Simulation summary

We ran SCAN0 on the Ca-Mg-Bi compound CaMg₂Bi₂ (P-3m1) (+1.5% biaxial strain in the (0001) plane) and found that its calculated bandgap energy is 1.49 eV.
When 1T-NbSe₂ (+3.6% shear strain between [11-20] and [0001]) is calculated with vdW-DF-C09 (remark: without LO-TO splitting), the highest phonon wavenumber at q = 0 (without LO–TO splitting) is 304 cm^-1.
When NbC (Fm-3m) is measured, the volume is 11.16 Å³/atom (diffraction). When rock-salt NbC (Fm-3m) is calculated with DFT-r2SCAN, the cell volume per atom is 11.3 Å3/atom.
We ran DFT-r2SCAN on Tl₃TeBr (C2/m) (+1.5% biaxial strain in the (100) plane) and found that its calculated bandgap energy is 0.67 eV.
When Ti2Au (I4/mmm) is calculated with rVV10, the density of states within about 0.2 eV of the Fermi energy is 0.564 states/eV per atom and the avg. Fermi velocity vF is 3.460 10⁵ m/s.
We ran DFT (LDA) on CsHF (C2/m) (+0.75% uniaxial strain along [100]) (remark: doubtful: it relaxed to a cell whose proportions differ from the given one's by over 8%) and found that its strain energy is 0.231 meV/atom and its uniaxial stress σ (positive in tension) is 0.420 GPa.
When InAl2N3 (P3m1) (at 4.5 GPa) is calculated with BLYP, the cell volume per atom is 12.5 Å3/atom.
We ran DFT-r2SCAN on the Ru-Al compound RuAl₅ (P-62m) and found that its phonon resistivity ρph perpendicular to c at T = 300 K is 38.99 μΩ·cm, its c-axis ρe-ph at 300 K is 31.66 μΩ·cm, its electron-phonon coupling strength λ is 0.570 and its electron mean free path λ (300 K) is 5.051 nm.